DFT results

compound	space group	case	observed	functional	volume per atom [Å³ per atom]
beta-La	-	biaxial ε∥ = -1%, (001) plane	unstrained La (Fm-3m): volume 37.03 Å³/atom (diffraction)	PBEsol	32.8
cubic PtTiSi	#216	-	-	PBEsol	16.6